{"compound": "greenockite (cadmium sulfide)", "method": "DFT (LDA)", "calculated band gap [eV]": 0.95, "experimental value": "band gap 2.4 eV (greenockite)"}
{"compound": "hexagonal InGaO3", "space_group": "P63/mmc", "system": "+1.6% uniaxial strain along [0001]", "method": "DFT (LDA)", "calculated band gap [eV]": 1.42, "experimental value": "unstrained InGaO3 (β-Ga2O3 type, C2/m): band gap 3.3 eV (approximate)"}
{"compound": "fluorite-type lanthanum dihydride", "method": "PW91", "calculated band gap [eV]": 0.00, "experimental value": "band gap 0 eV (a metal, no gap)"}
{"compound": "Al2PAs", "space_group": "P3m1", "method": "DFT-PBE", "calculated band gap [eV]": 1.71}
{"compound": "CuRuTa2", "space_group": "P4mm", "method": "r2SCAN+D3(BJ)", "calculated band gap [eV]": 0.00}
{"compound": "ZrS", "space_group": "P4/nmm", "system": "+4.5% shear strain between [100] and [001]", "method": "DFT-r2SCAN", "calculated band gap [eV]": 0.00, "experimental value": "unstrained ZrS (NaCl type, Fm-3m): band gap 0 eV (a metal, no gap)"}
{"compound": "HgCdS2", "space_group": "P-4m2", "method": "DFT-r2SCAN", "calculated band gap [eV]": 0.70}
{"compound": "chalcopyrite copper gallium telluride", "method": "DFT (LDA)", "calculated band gap [eV]": 0.43, "experimental value": "band gap 1.24 eV (chalcopyrite, direct)"}
{"compound": "AlSb (aluminum antimonide)", "space_group": "F-43m", "system": "(001) in-plane biaxial strain of +4.5%", "method": "GW (G0W0@LDA)", "calculated band gap [eV]": 0.91, "experimental value": "unstrained AlSb (F-43m): band gap 1.58 eV (indirect)"}
{"compound": "In4P3As", "space_group": "R3m", "method": "DFT (LDA)", "calculated band gap [eV]": 0.21}
{"compound": "delafossite copper gallium oxide", "method": "HSE03", "calculated band gap [eV]": 2.17, "experimental value": "band gap 2.55 eV (powder, optical absorption)"}
{"compound": "B3N2P", "space_group": "I-4m2", "method": "GW (G0W0@PBEsol)", "calculated band gap [eV]": 2.11}
{"compound": "BN (boron nitride)", "space_group": "F-43m", "method": "GW (G0W0@PBE)", "calculated band gap [eV]": 6.05, "experimental value": "band gap 6.17 eV (cubic, single crystal, indirect, derived from free exciton emission, cathodoluminescence)"}
{"compound": "AgAl3", "space_group": "P-3m1", "method": "PBE+D3(BJ)", "calculated band gap [eV]": 0.00}
{"compound": "T2-Al2MgC2", "system": "ε_[11-20] = -3%, uniaxial", "method": "DFT (LDA)", "calculated band gap [eV]": 1.64}
{"compound": "cubic Laves phase Mo2Zr", "system": "(001) in-plane biaxial strain of +2.4%", "method": "RPBE", "calculated band gap [eV]": 0.00, "experimental value": "unstrained Mo2Zr (Laves, Fd-3m): band gap 0 eV (a metal, no gap)"}
{"compound": "rocksalt lead selenide", "space_group": "Fm-3m", "method": "DFT (LDA)", "calculated band gap [eV]": 0.16, "experimental value": "band gap 0.26 eV (295 K, optical absorption edge)"}
{"compound": "AlBP2", "space_group": "P3m1", "method": "DFT-HSE06", "calculated band gap [eV]": 1.07}
{"compound": "AlAgRuTa", "space_group": "I-4m2", "method": "DFT-PBE", "calculated band gap [eV]": 0.00}
{"compound": "rutile germanium dioxide", "method": "MS2", "calculated band gap [eV]": 1.89, "experimental value": "band gap 4.68 eV (rutile, 10 K, optical absorption)"}
{"compound": "B1 cesium hydride", "method": "HSE06@PBE", "calculated band gap [eV]": 3.17, "experimental value": "band gap 4.4 eV (at zero pressure)"}
{"compound": "GaInN2", "space_group": "R3m", "system": "+1% strain along [0001], no Poisson relaxation", "method": "DFT-PBEsol", "remark": "doubtful: the gap is so narrow that the bands may be crossed or inverted", "calculated band gap [eV]": 0.13, "experimental value": "In0.5Ga0.5N (alloy, wurtzite, P63mc): band gap 1.75 eV (film, 295 K, optical absorption)"}
{"compound": "InB2N2P", "space_group": "P3m1", "method": "DFT-r2SCAN", "calculated band gap [eV]": 0.56}
{"compound": "cristobalite-type boron arsenate", "space_group": "I-4", "system": "10 GPa", "method": "vdW-DF-cx", "calculated band gap [eV]": 4.37}
{"compound": "PdK2C2", "space_group": "P-3m1", "method": "HSE06@PBE", "calculated band gap [eV]": 2.31, "experimental value": "optical gap 2.55 eV (at the absorption edge's inflection point, at an unstated temperature, by diffuse reflectance, on a powder)"}
{"compound": "AlGa2N3", "space_group": "P-3m1", "system": "in the Sc2AlN3 lattice", "method": "DFT-HSE06", "calculated band gap [eV]": 1.99, "experimental value": "AlGa2N3 (alloy, P63mc): band gap 4.09 eV (film, photoluminescence peak)"}
{"compound": "calcium carbide-I", "system": "ε_[110] = +3%, uniaxial", "method": "PBE0@PBE", "calculated band gap [eV]": 3.47}
{"compound": "SnP3 (tin triphosphide)", "space_group": "R-3m", "method": "PBE+rVV10L", "calculated band gap [eV]": 0.00}
{"compound": "fcc calcium", "system": "1.5 GPa", "method": "DFT-PBEsol", "calculated band gap [eV]": 0.00, "experimental value": "Ca (fcc, Fm-3m) at ambient pressure: band gap 0 eV (a metal, no gap)"}
{"compound": "antifluorite Li2Te", "space_group": "Fm-3m", "system": "at 3 GPa", "method": "DFT-PBEsol", "calculated band gap [eV]": 2.19}
{"compound": "rock-salt SrO", "space_group": "Fm-3m", "system": "+1% biaxial strain in the (111) plane, other dimensions held", "method": "GLLB-SC", "calculated band gap [eV]": 6.94, "experimental value": "unstrained SrO (rocksalt, Fm-3m): band gap 6.1 eV (powder, O K-edge XES and XAS)"}
{"compound": "AlRh3Y", "space_group": "Pm-3m", "method": "DFT-PBEsol", "calculated band gap [eV]": 0.00}